With r2SCAN0, we obtain for Ga4Al2P3Sb3 (Pm, monoclinic) a calculated direct band gap of 1.183 eV.
With WC, we obtain for NbSiGeC (R3m, rhombohedral) a density of states at the Fermi level of 0.586 states/eV per atom and a mean carrier speed at the Fermi energy of 4.645 10⁵ m/s.
Calculations on Na3SI (R3m, rhombohedral) with PW91 yield a volume per atom of 30.3 Å³ per atom.
Calculations on IrCu (P4/mmm, tetragonal) with MACE-MPA-0 (machine-learned potential) yield a K0 of 217 GPa.
Calculations on ZrSi2O6 (C222, orthorhombic) (applied [001]–[100] shear of +3%) with rigid-ion Morse (force field) yield an energy relative to the unstrained structure of 0.380 meV per atom and a shear stress τ of 0.261 GPa.
With GW (G₀W₀@PBE), we obtain for Al3PAsSb (Cm, monoclinic) ((001) biaxial strain, ε = +3%) a calculated direct band gap of 1.643 eV.
With PBE+D3(BJ), we obtain for LiNbO3-type ZnSnO3 (remark: doubtful: it includes the strain energy of another functional's geometry) a formation enthalpy of -1.60 eV/atom.
With PET-OMat-S (machine-learned potential), we obtain for In5AlSbPAs4 (Pm, monoclinic) (remark: without LO-TO splitting) a highest phonon wavenumber at q = 0 (without LO–TO splitting) of 333 cm⁻¹.
With PET-MAD-S 1.6 (machine-learned potential), we obtain for FeNiB2 (Pmn21, orthorhombic) a volume per atom of 7.7 Å³ per atom.
Calculations on MnTiO3 (Imma, orthorhombic) with DFT-PBEsol (remark: not the ground state) yield a theoretical density of 4.823 g/cm³, an average nearest-neighbor distance ⟨dNN⟩ of 1.970 angstrom, a unit cell dimension a of 5.457 angstrom, a cell length b of 7.435 angstrom, a unit cell dimension c of 5.118 angstrom and a Mn-site bond length averaged over the 5 nearest neighbours of 2.157 angstrom. When MnTiO3 (R-3) is measured, the density is 4.54 g/cm³ (298 K).
Calculations on BaSrZrTiO6 (Pmmm, orthorhombic) (-2.4% [010] uniaxial strain) with DFT-PBE yield an energy relative to the unstrained structure of 6.373 meV per atom and a stress along the uniaxial loading direction (positive for tension) of -6.044 GPa.
With MACE-MPA-0 (machine-learned potential), we obtain for Nb2RuFe (P4/mmm, tetragonal) a GH of 42.51 GPa, an isotropic Young's modulus in the Voigt–Reuss–Hill (VRH) scheme of 119.2 GPa, a C11 of 237.5 GPa, a C12 of 181.1 GPa, a C13 of 183.3 GPa and a C33 of 241.8 GPa.
Calculations on WSTe (R3m) with DFT (LDA) yield a volume per atom of 20.1 Å³ per atom.
With DFT (LDA), we obtain for cubic SrTiO3 (Pm-3m, cubic) (Pmmm prior to relaxation) a formation enthalpy of -3.60 eV/atom. In the lab, it shows a formation enthalpy of -400.9 kcal/mol, or -3.477 eV/atom (298 K).
With DFT (LDA), we obtain for Ta2Nb3N5 (P-6m2, hexagonal) an electronic density of states near the Fermi level (within about 0.2 eV) of 0.086 states/eV per atom.
Calculations on Cd2ZnTe3 (P3m1, trigonal) (P3m1-ordered, unlike-pair fraction 17%) with PBE+D3(BJ) yield a calculated band gap of 0.64 eV.
Calculations on β-SnS (Cmcm) (-1.2% uniaxial strain along [001]) with rev-vdW-DF2 yield a calculated direct band gap of 0.654 eV. As measured, unstrained SnS (orthorhombic, Pnma) has a smallest direct gap of 1.3 eV (bulk).
Calculations on HfO2 (Pca21) with MACE-MPA-0+D3(BJ) (machine-learned potential) yield an E − E_fluorite of -40.72 meV per atom.
With HSE06@PBE, we obtain for W2Se3S (Cm, monoclinic) ((001) biaxial strain, ε = +2.4%) a calculated direct band gap of 1.776 eV.
Calculations on HfTi2O6 (C222, orthorhombic) (under an applied pressure of 1 GPa) with PBEsol0 yield a calculated direct band gap of 6.204 eV.
With PBE+U, we obtain for Cs2Mn6O13 (C2/m, monoclinic) a net spin moment of 0.86 Bohr magnetons per atom.
With DFT (LDA), we obtain for KPb2AsF2 (P-6m2, hexagonal) (under an applied pressure of 2 GPa) a volume per atom of 21.0 Å³ per atom.
With PBE0, we obtain for MnZnSe2 (P3m1, trigonal) ((11-20) biaxial strain, ε = -2.4%) a net spin moment of 1.25 Bohr magnetons per atom.
Calculations on moissanite-6H (SiC) (initial space group P63mc, form 2) with DFT-PBEsol (remark: doubtful: it includes the strain energy of another functional's geometry) yield an energy difference ΔE with respect to the P-6m2 phase of -562.4 meV per atom.
Calculations on α-Ta (under an applied pressure of 2 GPa) with DFT-r2SCAN yield an electronic density of states near the Fermi level (within about 0.2 eV) of 1.242 states/eV per atom, a mean carrier speed at the Fermi energy of 6.245 10⁵ m/s, a GH of 72.02 GPa, an isotropic Young's modulus in the Voigt–Reuss–Hill (VRH) scheme of 194.0 GPa, a C11 of 290.8 GPa and a C12 of 171.4 GPa. In the lab, Ta (Im-3m) at ambient pressure shows a Young's modulus of 190 GPa. In the lab, Ta (bcc, Im-3m) at ambient pressure shows a shear modulus of 69.2 GPa, a C11 of 262 GPa and a C12 of 157 GPa.
With DFT-r2SCAN, we obtain for CoAl (C2/m, monoclinic) (FM) a net spin moment of 0.38 Bohr magnetons per atom.
With DFT-PBE, we obtain for NiPt (P2, monoclinic) (+0.8% [001] uniaxial strain) an electronic density of states near the Fermi level (within about 0.2 eV) of 1.567 states/eV per atom, a DOS spin polarization near EF of -58.46 %, a largest local magnetic moment (spin contribution) of 0.813 Bohr magnetons, an energy relative to the unstrained structure of 0.633 meV per atom and a stress along the uniaxial loading direction (positive for tension) of 1.877 GPa. When unstrained Ni0.5Pt0.5 (alloy, Fm-3m) is measured, the ordered moment is 0.28 μB (for Ni, magnetic diffuse neutron scattering).
With LAK, we obtain for CuGaSiO4 (C2/m, monoclinic) (remark: doubtful) a harmonic mean of the directional hole effective masses of 3.528 m0.
Calculations on SnNb2O6 (R3, rhombohedral) with MACE-MPA-0 (machine-learned potential) (remark: without LO-TO splitting) yield a highest phonon wavenumber at q = 0 (without LO–TO splitting) of 889 cm⁻¹.
Calculations on MnCrTi2O6 (R3, rhombohedral) with DFT-PBEsol (remark: not the ground state) yield a theoretical density of 4.922 g/cm³, an average nearest-neighbor distance ⟨dNN⟩ of 1.945 angstrom, a unit cell dimension a of 5.044 angstrom, a unit cell dimension c of 13.72 angstrom and a Cr-site bond length averaged over the 6 nearest neighbours of 1.992 angstrom.
Calculations on ZrSnS4 (P2/m, monoclinic) with DFT-HSE06 (remark: doubtful: the step to a band edge, which was taken from another method's bands, may not hold here) yield a calculated band gap of 0.56 eV.
With DFT-PBEsol, we obtain for InGa2AlO6 (R3, rhombohedral) (-1% [11-20] uniaxial strain) a volume per atom of 10.0 Å³ per atom.